Calculated properties

[SevenNet-l3i5 (machine-learned potential)] monoclinic GaInNAs (Pm): atomic volume = 19.4 Å³ per atom
[DFT (PBEsol)] orthorhombic intermetallic Y₂RuCoZn (Imm2): atomic volume = 18.4 Å³ per atom
[PET-OMat-S+D3(BJ) (machine-learned potential)] As2Se3 (C2/m), +3% uniaxial strain along [100]: atomic volume = 23.7 Å³ per atom [experiment: unstrained As2Se3 (C2/m): volume 23.13 Å³/atom (diffraction)]
[DFT (LDA)] K4SSe (C2/m): atomic volume = 27.4 Å³ per atom
[GFN1-xTB (tight binding)] Ge2Si (Imma): atomic volume = 23.5 Å³ per atom
[PET-MAD-S 1.6 (machine-learned potential)] LiCaP (P4/nmm): atomic volume = 19.2 Å³ per atom
[DFT (r2SCAN)] NaInTiF6 (P312): atomic volume = 17.1 Å³ per atom
[optB88-vdW] rhombohedral H₆O₂ICl (R3m), (0001) in-plane biaxial strain of -1% (remark: doubtful: it relaxed to a cell whose proportions differ from the given one's by over 8%): atomic volume = 12.8 Å³ per atom
[PET-OMat-S (machine-learned potential)] tetragonal WRb₂OCl₅ (I4mm): atomic volume = 29.7 Å³ per atom
[DFT (PBEsol)] rhombohedral SbCrF₆ (R3̄) (remark: doubtful: two programs disagree under PBEsol): atomic volume = 15.1 Å³ per atom
[hybrid DFT (HSE06)] tetragonal intermetallic MoCo₄Rh₂Ga (P4/mmm): atomic volume = 11.9 Å³ per atom
[SOGGA] orthorhombic intermetallic MnCo (Pmma), at a pressure of 8 GPa: atomic volume = 9.7 Å³ per atom
[hybrid DFT (HSE06)] full-Heusler AlCo₂Mn, (001) in-plane biaxial strain of +0.8% (remark: doubtful): atomic volume = 13.5 Å³ per atom
[PET-OMat-S (machine-learned potential)] CdSn3Se4 (P4/mmm): atomic volume = 26.8 Å³ per atom
[hybrid DFT (HSE06)] monoclinic Cu₃PSSe₃ (Cm): atomic volume = 20.0 Å³ per atom
[DFT (PBEsol)] trigonal strontium magnesium arsenide (SrMg₂As₂) (P3̄m1): atomic volume = 24.6 Å³ per atom